| formula | space group | system | method | remark | result | observed |
|---|---|---|---|---|---|---|
| VNbO4 | No. 113 | - | LDA | - | average DOS within approximately ±0.4 eV of the Fermi level 0.465 states/eV per atom; spin polarization near the Fermi level 79.07 %; highest spin magnetic moment among all atomic sites 1.506 μB | - |
| C8H12 | No. 15 | 2 GPa | r2SCAN+D3(BJ) | doubtful: two programs disagree under rVV10 | average electron effective mass 1.23 m_0 | - |
| Ta3CP | No. 63 | - | r²SCAN | - | theoretical bandgap 0.00 eV | - |
| VCoGe2 | No. 129 | (001) biaxial strain, ε = -0.5% | SevenNet-l3i5 (machine-learned potential) | - | volume 14.0 Å3/atom | - |
| KCoO2 | No. 166 | - | r²SCAN | - | volume 11.0 Å3/atom | KCoO2 (P4/nmm): volume = 14.36 Å³/atom (diffraction) |
| HoLa2O4Cl | No. 123 | - | SevenNet-0 (machine-learned potential) | - | volume 18.8 Å3/atom | - |
| W | Im-3m | -0.75% uniaxial strain along [111] | GFN1-xTB (tight binding) | - | volume 17.0 Å3/atom | unstrained W (Im-3m): volume = 15.85 Å³/atom (298 K, diffraction) |
| Mn3Fe2Co2 | No. 69 | [001] axis strained uniaxially by +2.4% | r²SCAN | - | theoretical bandgap 0.00 eV | - |
| Sc2Y2GaN5 | No. 166 | - | HSE06 | - | theoretical bandgap 1.31 eV | - |
| Nb2Zr2Se7Te | No. 6 | - | vdW-DF | - | average DOS within approximately ±0.4 eV of the Fermi level 0.507 states/eV per atom | - |
| Mg4Zr4NiPd7 | No. 8 | - | HSE06 | - | theoretical bandgap 0.00 eV | - |
| CoZnAl2 | No. 63 | - | MACE-MPA-0 (machine-learned potential) | - | shear modulus (VRH average) 53.50 GPa; E_Hill 138.0 GPa; VRH Poisson's ratio 0.290; longitudinal acoustic velocity (polycrystalline average) 5.807 km/s; speed of sound (shear waves, polycrystal) 3.160 km/s; Debye temperature from elastic wave velocities 437.4 K | - |
| Ge3TeSSe4 | P3m1 | on the lattice of Pt3TeSSe4 | rev-vdW-DF2 | - | average DOS within approximately ±0.2 eV of the Fermi level 0.501 states/eV per atom | - |
| Ag4Zn2TiGeS8 | C2 | - | HSE06 | - | theoretical lowest direct bandgap 2.592 eV | - |
| BeZn5Se2Te4 | P3m1 | - | GW (G0W0 from r2SCAN) | - | theoretical lowest direct bandgap 1.991 eV | - |
| Fe5Ge | No. 123 | - | PBEsol | doubtful: it relaxed to a cell whose proportions differ from the given one's by over 8% | speed of sound (shear waves, polycrystal) 3.166 km/s; Debye temperature from elastic wave velocities 471.4 K | - |